First-principles data

- Ni₃In₂Bi (P6/mmm): LDA (VWN) calculated band gap 0.00 eV
- IrCu₂Al₄ (Cmmm): PET-OMAD-S (machine-learned potential) (remark: without LO-TO splitting) highest zone-center phonon frequency 390 cm⁻¹
- LaRhP (P63/mmc): HSE06 (remark: doubtful: it includes the strain energy of another functional's geometry) formation energy -1.45 eV per atom
- C₆Al₂Cl₁₀N₂S₄ (P1̄), ε_[001] = +1%, uniaxial: LDA (remark: doubtful) hole mass (harmonic mean over directions) 2.546 m_e
- MoS2 (R-3m): rVV10 volume 19.8 Å³ per atom [experimental value: MoS2 (R3m): volume = 17.73 Å³/atom (diffraction)]
- In₂NP (P3m1), P3m1 atomic arrangement with 50% mixed pairs: RPA@r2SCAN energy relative to the P3m1 order with 25% unlike pairs 19.68 meV/atom
- SnSb₂Te₄ (R3̄m), ε_[11̄00] = -0.75%, uniaxial: rev-vdW-DF2 volume 32.5 Å³ per atom [experimental value: unstrained SnSb2Te4 (R-3m): volume = 31.94 Å³/atom (diffraction)]
- CBr₄N₂S₃ (Pna2₁), P = 2 GPa: HSE06+D3(BJ) mean electron effective mass 3.96 electron masses